- La₃YS₆ (space group P3m1, no. 156): vdW-DF3-opt2 atomic volume 25 A^3/atom
- Pb2GeSSe2 (space group I4mm), on the lattice of Pb2SnSSe2: DFT-HSE06 computed direct band gap 1.282 eV
- HfSnO₄ (space group I4₁/amd, no. 141): B1WC computed VBM–CBM gap 4.0 eV
- La₄Sc (space group R3̄m, no. 166), P = 1.5 GPa: DFT-HSE06 atomic volume 34 A^3/atom
- BaLaPt₄ (space group F4̄3m, no. 216): DFT-r2SCAN mean density of states in a window of roughly ±0.2 eV centred on E_F 0.658 states/eV per atom, free-carrier plasma energy averaged over all directions 4.154 eV, directionally averaged resistivity–mean free path product 12.38 10⁻¹⁶ Ω m²
- Mg₂Sc₂Ir₄B (space group I4/mmm, no. 139): DFT-r2SCAN unit cell dimension a 6.014 angstrom, cell parameter along the c axis 7.543 angstrom, mass per unit volume 11.18 g/cm³, average nearest-neighbor distance 2.276 angstrom
- Ga₃Al₄P₆As (space group R3m, no. 160): PET-MAD-S 1.6 (machine-learned potential) G_Hill 46.65 GPa, Young's modulus (Voigt–Reuss–Hill average) 116.6 GPa, single-crystal elastic constant C11 148.7 GPa, single-crystal elastic constant C12 46.55 GPa, single-crystal elastic constant C13 36.82 GPa, single-crystal elastic constant C33 159.6 GPa
- Ta2Pd (space group P4/nmm), at 2 GPa: DFT-HSE06 mean density of states in a window of roughly ±0.2 eV centred on E_F 0.644 states/eV per atom
- In₂S₂BrI (space group Pmm2, no. 25): DFT (LDA) computed direct band gap 1.461 eV
- BaPdAlSi2 (space group I-4m2): DFT-HSE06 mean density of states in a window of roughly ±0.2 eV centred on E_F 0.242 states/eV per atom
- Ba₃BeN₂O (space group P4/mmm, no. 123): LAK E_form -1.4 eV/atom
- Ta₄V₂C₃ (space group P3m1, no. 156), at the lattice parameters of Ta₄Nb₂C₃: DFT-PBEsol room-temperature resistivity 37 micro-ohm cm
- SrAu2AgZn2 (space group P-3m1): PBEsol+D3 E_form -0.4 eV/atom
- Ga7N2P4As (space group R3m): PET-OMat-S (machine-learned potential) atomic volume 19 A^3/atom
- CaAg₂ (space group Imma, no. 74), (010) biaxial strain, ε = +3%: MACE-MPA-0 (machine-learned potential) frequency of the lowest Γ-point optical mode (negative values denote imaginary frequencies) 51.24 1/cm
- InCrO₂ (space group R3̄m, no. 166), (112̄0) biaxial strain, ε = +1%: HLE17 (remark: doubtful) spin polarization near the Fermi level 14.99 %
- ordered Ge₀.₂₅Si₀.₇₅C (space group P4̄m2, no. 115), +1.5% uniaxial strain parallel to [001]: DFT-PBEsol ε_s 11
- CaTlSbBr₂Cl₄ (space group C2, no. 5): PET-MAD-S 1.6 (machine-learned potential) E_form -1.6 eV/atom
- CdPbGe₂P₄ (space group I4̄, no. 82): MS2 mean density of states in a window of roughly ±0.4 eV centred on E_F 0.143 states/eV per atom
- Ca2SSe (space group R-3m): DFT-HSE06 computed direct band gap 3.997 eV
- Fe₂CoNi (space group F222, no. 22): vdW-DF-cx total magnetic moment per atom 1.8 μ_B/atom
- ZnCN₂ (zinc cyanamide) (space group R3̄m, no. 166): DFT-r2SCAN (remark: doubtful) orientationally averaged effective hole mass (harmonic average) 0.875 m₀
- K₄AuHCl₂ (space group P2/m, no. 10): r2SCAN+D3(BJ)-ATM atomic volume 31 A^3/atom
- MgIn₂GeN₄ (space group I4̄2m, no. 121), (100) in-plane biaxial strain of -1.5%, no out-of-plane cell relaxation: DFT-PBEsol (remark: without LO-TO splitting) highest phonon wavenumber at q = 0 (without LO–TO splitting) 703 1/cm
- La₂Sc₃P₄As (space group Imm2, no. 44), (010) biaxial strain, ε = +1.6%: CHGNet 0.3.0 (machine-learned potential) atomic volume 23 A^3/atom
- Ti3V (space group Cmcm): BEEF-vdW mean density of states in a window of roughly ±0.2 eV centred on E_F 1.287 states/eV per atom
- ordered HfGe₀.₂₅Sn₀.₇₅ (space group P4̄3m, no. 215): DFT-HSE06 atomic volume 33 A^3/atom
- Sc₆Co₃In₂Ga (space group Cmmm, no. 65): DFT-PBEsol total magnetic moment per atom 0.1 μ_B/atom
- gamma-nickel orthosilicate: rigid-ion Morse (force field) (remark: without LO-TO splitting) highest phonon wavenumber at q = 0 (without LO–TO splitting) 892 1/cm [measured: highest zone-centre phonon 848 cm⁻¹ (Raman)]
- AgNiP (space group F-43m), on the lattice of CuNiP: DFT-PBEsol computed VBM–CBM gap 0.0 eV
- YHfIr2Al (space group I-4m2), on the lattice of YTiIr2Al: MACE-MPA-0 (machine-learned potential) frequency of the lowest Γ-point optical mode (negative values denote imaginary frequencies) 94.71 1/cm
- Ga₂AlBN₄ (space group P4̄2m, no. 111): DFT-PBEsol ε_s 10